When triclinic LiMgBO3 [P-1] is calculated with GGA-PBEsol, the E_form is -2.56 eV per atom.
We ran GGA-PBEsol on InTe [Immm] and found that its K0 is 50 GPa. In experiments on InTe (I4/mcm), the bulk modulus is 28.7 GPa (high-pressure diffraction).
When orthorhombic Ta3Co4Rh [Cmmm] is calculated with r²SCAN+rVV10 (remark: doubtful: the cell and its end members may not have kept one structure), the excess enthalpy over a mechanical mixture of Cmmm Ta3Rh5 and Cmmm Ta3Co5 is 8.694 meV per atom.
We ran GGA-PBEsol on tetragonal MgScZnPt [P4mm] and found that its K0 is 85 GPa.
We ran GGA-PBEsol on orthorhombic CaO2 [Immm] and found that its volume is 12.6 Å³ per atom.
We ran HSEsol on rhombohedral Ca2IrNi [R3m] and found that its electronic DOS in a window of about ±0.2 eV centered on the Fermi energy is 0.510 states/eV per atom, its spin polarization ratio near the Fermi energy is -25.03 % and its maximum local spin moment is 0.147 μB.
When Al8PAs7 [R3m] is calculated with r2SCAN meta-GGA, the frequency of the lowest Γ-point optical mode (negative values denote imaginary frequencies) is 39.18 1/cm, the isotropic average of the lattice thermal conductivity tensor at 300 K is 63.58 W/(m·K), the lattice thermal conductivity κ⊥ (normal to c) at 300 K is 71.01 W/(m·K), the phonon thermal conductivity along the c-axis at 300 K is 48.72 W/(m·K) and the average κL at 300 K (isotopically pure) is 63.58 W/(m·K).
We ran r²SCAN+rVV10 on CdI2-type HfS2 (at 4.5 gigapascals) and found that its volume is 20.3 Å³ per atom.